mBEEF run on tetragonal TaNi [P4/nmm], (001) biaxial strain, ε = +1.5% finished: volume = 14 Å³/atom
GGA-PBEsol run on rhombohedral ordered Ga0.4Al0.6P0.4Sb0.6 [R3m] finished: energy of formation = -0.2 eV/atom
optB88-vdW run on YRh3Al2 [P6/mmm] finished: density of states within about 0.2 eV of the Fermi level = 0.554 states/eV per atom
GGA-PBEsol run on hexagonal Ta2CB [P-6m2] finished: energy of formation = -0.3 eV/atom
HSE06 hybrid DFT run on rhombohedral KRb2Cu3P2 [R-3m] finished: calculated band gap = 2.1 eV
GGA-PBEsol run on cubic TiNb2Ru [F-43m], under an applied pressure of 9 GPa finished: density of states within about 0.2 eV of the Fermi level = 0.906 states/eV per atom, mean Fermi velocity = 4.573 10⁵ m/s
GGA-PBEsol run on tetragonal Na2CdGeS4 [I-42m] finished: density = 3.595 g/cm³, mean distance to the nearest neighbour = 2.465 Å, lattice constant a = 7.173 Å, lattice constant c = 6.450 Å, mean distance from S to its 2 nearest neighbours = 2.402 Å
GFN1-xTB (tight binding) run on tetragonal In4NPAs2 [I-4] finished: volume = 24 Å³/atom
HSE06 hybrid DFT run on tetragonal Zr2PdAs3 [P-4m2] finished: lowest optical phonon at the zone centre (negative if imaginary) = 62.88 cm⁻¹
HSE06 hybrid DFT run on Cs2PdCuCl6 [I4/mmm] finished: volume = 27 Å³/atom
r2SCAN+rVV10 run on NiCu [Pmma], on the lattice of PtCu finished: net moment = 0.3 μB/atom
PET-MAD-S 1.6 (machine-learned potential) run on monoclinic Sn5GeSi3C [Cm], under an applied pressure of 0.5 GPa finished: volume = 25 Å³/atom
WC run on tetragonal Nb2VRh [P4/mmm], (001) biaxial strain, ε = +3% finished: density of states within about 0.2 eV of the Fermi level = 0.941 states/eV per atom, mean Fermi velocity = 2.954 10⁵ m/s, energy relative to the unstrained cell = 24.87 meV/atom, mean in-plane stress, positive in tension = 8.463 GPa
GGA-PBEsol run on rhombohedral InPSnS [R3m] finished: density of states within about 0.2 eV of the Fermi level = 0.157 states/eV per atom, mean Fermi velocity = 4.713 10⁵ m/s
v2-sregTM run on tetragonal ordered In0.2Ga0.8As [I-4m2] finished: calculated smallest direct gap = 0.595 eV; vs experiment: In0.2Ga0.8As (alloy, F-43m): band gap 1.13 eV (film, 300 K, direct, epitaxial single crystal on (100) GaAs, n = 1e17 to 1e18 cm-3, electroreflectance)
r2SCAN+SOC run on tetragonal HfV3P2 [I4mm] finished: density of states within about 0.2 eV of the Fermi level = 0.716 states/eV per atom
HSE06+BSE run on HfZrO4 [P-4m2] finished: binding energy of the lowest direct exciton = 0.423 eV, energy of the lowest bright exciton = 5.413 eV, refractive index at 589 nm with excitons = 2.320
DD-r2SCANH run on orthorhombic CdBe2S2Se [Imm2], ε_[100] = -1.6%, uniaxial finished: calculated band gap = 3.0 eV
DFT-LDA run on orthorhombic Zr2PtAl3 [Cmmm] finished: density of states within about 0.2 eV of the Fermi level = 0.614 states/eV per atom
r2SCAN meta-GGA run on tetragonal Rb2MgGeTe4 [I-42m], (100) biaxial strain, ε = +1.6% (remark: doubtful) finished: static permittivity = 9
PET-MAD-S 1.6 (machine-learned potential) run on Cu5Si [P-62m], -1% uniaxial strain along [11-20] (remark: without LO-TO splitting) finished: top optical phonon = 293 cm-1
r2SCAN meta-GGA run on tetragonal InBSb2 [P-4m2], ε_[100] = +2%, uniaxial finished: lowest optical phonon at the zone centre (negative if imaginary) = 28.55 cm⁻¹
GGA-PBEsol run on hexagonal InFeO3 [P63/mmc], at 12 GPa (remark: not the ground state; doubtful) finished: volume = 11 Å³/atom; vs experiment: InFeO3 (P63/mmc) at ambient pressure: volume 11.67 Å³/atom (296 K, diffraction)
rVV10 run on trigonal Hf2SnS2Se4 [P3m1], ε_[11-20] = -1%, uniaxial finished: volume = 25 Å³/atom
GGA-PBEsol run on tetragonal InPtPd2 [P4/mmm] finished: lowest optical phonon at the zone centre (negative if imaginary) = 111.7 cm⁻¹, resistivity from phonons at 300 K (in the basal plane) = 14.75 μΩ cm, resistivity from phonons at 300 K (along c) = 11.62 μΩ cm, electron-phonon coupling constant λ = 0.280, electrons' mean free path at 300 K = 9.143 nm
SevenNet-0 (machine-learned potential) run on cubic MgRuAgSi [F-43m] (remark: without LO-TO splitting) finished: top optical phonon = 282 cm-1
HSE12s run on orthorhombic Mg2Rh3In [Cmmm] finished: bulk modulus = 146 GPa
r2SCAN+D3(BJ)-ATM run on trigonal MgZn5S4Se2 [P3m1], +2% (0001) biaxial strain, out-of-plane dimension fixed finished: mean electronic relative permittivity = 5.389, long-wavelength refractive index (mean over directions) = 2.321, birefringence (extraordinary less ordinary index) = -0.022
HSE06 hybrid DFT run on cubic ordered Mg0.25Cd0.75O [P-43m], ε_[110] = +1.5%, uniaxial finished: volume = 15 Å³/atom
MACE-MPA-0+D3(BJ) (machine-learned potential) run on monoclinic HgS [C2] finished: highest zone-centre vibration of the computed cell = 330.9 cm⁻¹
HSE06+D3 run on rhombohedral WS2 (remark: without LO-TO splitting) finished: top optical phonon = 457 cm-1; vs experiment: WS2 (P63/mmc): highest zone-centre phonon 438 cm⁻¹ (at 300 K, by infrared reflectance, on a pressed pellet)
GGA-PBEsol run on Na4BeAs2 [R-3m] (remark: without LO-TO splitting) finished: top optical phonon = 801 cm-1